DFT results

In experiments on Ag1 O2 Sc1 (R-3m), the optical gap is 3.8 eV (powder, diffuse reflectance). According to G0W0 with spin-orbit coupling, hexagonal Ag1 O2 Sc1 [P63/mmc] has a theoretical band-gap energy of 3.7 eV.
In the lab, GeSe (Pnma) shows a band gap of 1.16 eV (orthorhombic). At the HSE06 hybrid DFT level, alpha-germanium monoselenide shows a theoretical band-gap energy of 1.1 eV.
As measured, MgO (phase not stated) has a band gap of 7.8 eV (bulk value, approximate). At the HSE06 hybrid DFT level, CsCl-type magnesia shows a theoretical band-gap energy of 4.2 eV.
According to HSE06 hybrid DFT, LuMgF5 [P212121] has a theoretical band-gap energy of 9.2 eV.
At the HSE06 hybrid DFT level, Dy3GaO6 [Cmc21] (remark: 4f levels left out) shows a theoretical band-gap energy of 5.3 eV.
According to r²SCAN+rVV10, orthorhombic Ag2 Cd1 Rb4 Te4 [Amm2] has a theoretical band-gap energy of 0.9 eV.
In experiments on Ba3V2O8 (R-3m), the band gap is 3.8 eV (powder, diffuse reflectance). According to HSE06 hybrid DFT, rhombohedral barium orthovanadate (Ba3V2O8) [R-3m] has a theoretical band-gap energy of 5.4 eV.
At the r2SCAN meta-GGA level, trigonal Cd1 Mg3 O9 Ta2 [P3c1] shows a theoretical band-gap energy of 4.5 eV.
According to r²SCAN+rVV10, Cs3Sb2I6Cl3 [P3m1] has a theoretical band-gap energy of 1.9 eV.
Experiment gives TiOF2 (cubic, Pm-3m) a band gap of 2.97 eV (powder, UV-Vis diffuse reflectance). According to vdW-DF3-opt2, tetragonal titanium oxydifluoride (TiOF2) [P4/mmm] has a theoretical band-gap energy of 2.2 eV.
According to HSE06 hybrid DFT, tetragonal Hg1 Se4 Zn3 [I-42m] has a theoretical band-gap energy of 1.6 eV.
According to HSE06 hybrid DFT, cubic thallium hexachlorostannate (Tl2SnCl6) [Fm-3m] has a theoretical band-gap energy of 3.5 eV.